Calculated properties

MnSb2O6 (P321) was studied in HSE06 hybrid DFT, where its max. abs. magnetic moment per Mn atom (within atomic spheres) equals 4.24 μB. In experiments on it, the ordered moment is 4.12 μB (for Mn, 6 K, neutron powder diffraction).

Cs2ZnCl4 (caesium tetrachlorozincate) (#62) was studied in r²SCAN+rVV10, where its shear elastic modulus equals 8.0 GPa, its Young's modulus of elasticity equals 20.6 GPa, its Poisson ratio equals 0.29, its volumetric mass density equals 3.50 g cm⁻³, its bulk modulus B equals 16.4 GPa and its universal elastic anisotropy (AU) equals 0.17. As measured, it has a density of 3.329 g/cm³ (pycnometry).